First-principles data

DFT-LDA gives the (101̄0) wurtzite magnesium telluride surface (d_slab = 4.0 Å) an E_vac − E_VBM of 5.99 eV.
PW91 predicts that gallium selenide (P6₃/mmc, hexagonal) has a cell volume per atom of 21.4 Å3/atom. In experiments on GaSe (P-6m2), the volume is 24.14 Å³/atom (diffraction).
DFT (PBEsol) predicts that BaHg (R-3m) has a cell volume per atom of 34.2 Å3/atom.
vdW-DF-cx gives an As atom occupying a S lattice site (As_S) in Hf₂SSe₂Te (P3m1, trigonal) (1 in every 4 substituted) a near-Fermi-level density of states (DOS, window half-width ≈ 0.4 eV) of 0.210 states/eV per atom.
DFT (PBEsol) gives the (100) double perovskite strontium magnesium tungstate surface (I4/m, tetragonal) (d_slab = 5.6 Å) an E_vac − E_VBM of 4.95 eV.
WC predicts that a (001) surface slab of CuSr₂O₄ (around 12 Å in thickness, indices relative to the ordered structure's axes, outermost Sr exchanged for Pb) (remark: doubtful) has a near-Fermi-level density of states (DOS, window half-width ≈ 0.2 eV) of 0.328 states/eV per atom.
r²SCAN+rVV10 gives the neutral Ga vacancy (V_Ga) (site 4 of 4) in Ga₄TeSe₃ (P3m1, trigonal) (supercell of 32 atoms) a theoretical widest gap in the density of states around EF of 0.737 eV and a theoretical highest occupied to lowest unoccupied eigenvalue gap of 0.000 eV.
DFT (PBE) gives a neutral H interstitial in CsHgF3 (P4/mmm) (under +2% of biaxial strain in the (001) plane, 30-atom cell) a maximum atomic displacement in the host lattice of 0.360 Å.